How well do first-principles methods describe LiAu3Sn4 (P63mc)?

Volume. In the lab it is 22.36 Å³/atom (diffraction). Calculations give 23.82 Å³/atom with DFT-PBE and 22.92 Å³/atom with DFT (r2SCAN).